Calculated properties

- AgAu2In (space group F-43m): MACE-MPA-0 (machine-learned potential) volume 19 Å³/atom
- Cs4S4Sn (space group P-43m), -0.75% uniaxial deformation along [110]: PET-MAD-S 1.6 (machine-learned potential) volume 38 Å³/atom
- TaMo2 (space group I4/mmm): PBE volume 17 Å³/atom
- CIn4N3 (space group Pm-3m): TPSS volume 13 Å³/atom
- ZrCl4 (space group P2/c): PET-OMat-S+D3(BJ) (machine-learned potential) volume 28 Å³/atom; vs measured: volume 27.82 Å³/atom (diffraction)
- N4Sn3 (space group I-43d): PET-OMat-S (machine-learned potential) volume 15 Å³/atom
- delafossite CuN2Ta (space group R-3m): LAK volume 13 Å³/atom; vs measured: volume 12.38 Å³/atom (293 K, diffraction)
- AgCuO6Ta2 (space group R32): PBEsol volume 11 Å³/atom
- STe2Zn3 (space group I4/mmm): PET-OMAD-S (machine-learned potential) volume 21 Å³/atom
- fcc La: PBEsol volume 34 Å³/atom; vs measured: volume 37.30 Å³/atom (diffraction)
- AlGaO3 (space group R3m), ε_biax = -1.6% in the (11-20) plane: MACE-MPA-0 (machine-learned potential) volume 10 Å³/atom
- SnSiO4 (space group Pmmm), at 5 GPa: PBEsol volume 10 Å³/atom
- CdTe2Zn (space group P4/mmm): PET-OMat-S (machine-learned potential) volume 27 Å³/atom
- Ga2TiZn (space group P4/mmm), +1% uniaxial deformation along [001]: PET-OMat-S (machine-learned potential) volume 15 Å³/atom
- PdPt3 (space group R-3m): PBEsol volume 15 Å³/atom
- CNTiW (space group R3m): PBE volume 10 Å³/atom